Computed values

Task: estimate the PBEsol+DMFT at 600 K with a fixed double counting result for LiCo2Sn (Fm-3m) (double counting: fixed, kelvin: 600).
Answer: DMFT magnetic-ion character of the band-edge states (lesser of the two edge values, 0 if there is no gap or a broad band defines it) 0.0 % and DMFT lasting moment m averaged over the Co sites 0.3 μB

Task: estimate the r2SCANh result for Na2ZnS2 (Ibam).
Answer: net spin moment 0.00 μ_B/atom

Q: What does r²SCAN give for I-Cu2WS4 (I-42m) (remark: the crystal is unstable)?
A: The energy liberated on incorporation of O2 is 4.39 eV per molecule.

Task: estimate the a study of an altermagnet's splitting in HSE06 (with r2SCAN+U's k-mesh correction) result for Co2(PO4)F (I41/amd).
Answer: HSE06 mean altermagnetic band splitting 0.093 eV

Task: estimate the r2SCAN+rVV10 result for orthorhombic KMnNi3As3 (Cmcm).
Answer: calculated band gap 0.00 eV

Task: estimate the r²SCAN result for CrAu4 (I4/m).
Answer: volume per atom 17.1 Å^3/atom

Task: estimate the r²SCAN result for Li4SiBr8 (P-42m).
Answer: ΔHf -1.39 eV atom⁻¹

Task: estimate the r2SCAN+U result for monoclinic Y2MgFeO6 (P2_1/c).
Answer: theoretical density 5.29 g/cc and formation energy ΔEcp relative to the most competing phases 28 meV per atom

Q: What does r2SCAN+rVV10 give for cubic Tl2AgCoF6 (Fm-3m)?
A: The ΔHf is -1.96 eV atom⁻¹.

Q: What does r2SCAN+U+rVV10 give for LiVI3 (P6322)?
A: The volume per atom is 30.3 Å^3/atom.

Task: estimate the GGA-PBE result for monoclinic Y2ScIr (P2_1/c).
Answer: ΔHf -0.57 eV atom⁻¹

Task: estimate the r²SCAN result for orthorhombic ScMn6GaPb5 (Pmm2).
Answer: ΔHf -0.03 eV atom⁻¹

Task: estimate the r2SCAN+U result for NiFeOF3 (P-421m).
Answer: current spin polarization P (maximized over direction) 0.0 %, max. AM spin splitting 0.00 eV, average altermagnetic spin splitting 0.000 eV and energy gain of the most stable altermagnetic configuration over the lowest non-altermagnetic one -0.2 meV per magnetic atom

Task: estimate the GGA-PBE result for tetragonal Na2NiPdF6 (I4/m).
Answer: theoretical density 4.07 g/cc, formation energy ΔEcp relative to the most competing phases 70 meV per atom and cohesion energy 3.69 eV atom⁻¹

Q: What does r²SCAN give for triclinic BaGa2GeTe6 (P1)?
A: The net spin moment is 0.00 μ_B/atom.

Task: estimate the r²SCAN result for CdMn6O8 (Fm-3m).
Answer: net spin moment 0.62 μ_B/atom

Q: What does r2SCAN+D4 give for trigonal GeSb4Se4 (P-3m1)?
A: The volume per atom is 27.5 Å^3/atom.

Q: What does r²SCAN give for trigonal LiCaNi2P2 (P-3m1)?
A: The volume per atom is 14.3 Å^3/atom.

Q: What does r²SCAN give for Cs3Au4Tl (Pmmn)?
A: The theoretical density is 7.68 g/cc, the cohesion energy is 2.40 eV atom⁻¹ and the electronic density of states at the Fermi level N(EF) is 0.174 per eV per atom.

Task: estimate the r2SCAN+rVV10 result for monoclinic ScHf3Te2 (C2/m).
Answer: ΔHf -0.73 eV atom⁻¹

Task: estimate the r²SCAN result for hexagonal dicobalt arsenide (Co2As) (P-62m).
Answer: theoretical density 8.81 g/cc, formation energy ΔEcp relative to the most competing phases 133 meV per atom, cohesion energy 4.11 eV atom⁻¹ and electronic density of states at the Fermi level N(EF) 0.28 per eV per atom
Experimentally, Co2As (phase not stated) has a density of 8.28 g/cm³.

Q: What does optB86b-vdW give for rhombohedral lutetium oxide chloride (LuOCl) (R-3m)?
A: The net spin moment is 0.00 μ_B/atom.

Task: estimate the r2SCAN+rVV10 result for hexagonal YPt2Ge (P6_3/mmc).
Answer: net spin moment 0.00 μ_B/atom

Q: What does r²SCAN give for orthorhombic FeBeB (Cmcm)?
A: The net spin moment is 0.00 μ_B/atom.

Q: What does r²SCAN give for V3Re3Si2B (P-62m)?
A: The ΔHf is -0.56 eV atom⁻¹.

Task: estimate the r2SCAN+U+rVV10 result for rhombohedral Tl3Ni2MnCl9 (R-3m).
Answer: volume per atom 23.7 Å^3/atom

Q: What does HSE give for monoclinic Rb2KLuBr6 (P2_1/c)?
A: The calculated band gap is 5.59 eV.

Task: estimate the GGA-PBE result for UGa2 (P6/mmm).
Answer: ΔHf -0.09 eV atom⁻¹
Experiment gives UGa2 (P6/mmm) a formation enthalpy of -121 kJ/mol (give or take 0.062, at 298 K, by liquid gallium solution calorimetry).

Task: estimate the HSE result for TiSnO3 (R-3).
Answer: calculated direct band gap 2.99 eV, theoretical density 4.17 g/cc and formation energy ΔEcp relative to the most competing phases 7 meV per atom

Q: What does HSE give for hexagonal KSiBO4 (P6_3)?
A: The ΔHf is -2.61 eV atom⁻¹.

Q: What does r2SCANh give for rhombohedral tellurium(VI) oxide (TeO3) (R-3c)?
A: The calculated direct band gap is 2.93 eV, the theoretical density is 6.41 g/cc and the formation energy ΔEcp relative to the most competing phases is -55 meV per atom.
Measurements on TeO3 (R-3c) find a density of 5.1 g/cm³.

Task: estimate the r²SCAN result for orthorhombic TiIrO4 (Cmmm).
Answer: net spin moment 0.00 μ_B/atom